DFT results

DFT (PBEsol) gives Ca2AgAs (Fm-3m) a ΔEf of -0.73 eV per atom. DFT (r2SCAN) gives Rh5Mg (Cmmm) a volume of 14.1 Å^3/atom. r2SCAN+D3(BJ)-ATM gives monoclinic HfO2 (P21/c) a volume of 11.5 Å^3/atom. As measured, HfO2 (P21/c) has a volume of 11.53 Å³/atom (diffraction). r2SCAN+D4 gives CaCdO2 (Pnma) (remark: without LO-TO splitting) a top zone-centre optical mode of 604 1/cm. rVV10 predicts that Zr2HfS2Se4 (P3m1) (cell parameters taken from Zr2PtS2Se4) (remark: without LO-TO splitting) has a top zone-centre optical mode of 309 1/cm. hybrid DFT (HSE06) gives Zn2SnSiAs4 (I-42m) a volume of 23.4 Å^3/atom. DFT (r2SCAN) gives TaVS5 (P-1) (remark: without LO-TO splitting) a top zone-centre optical mode of 451 1/cm. hybrid DFT (HSE06) predicts that K2GeBr4 (C2/m) has a calculated direct band gap of 3.395 eV.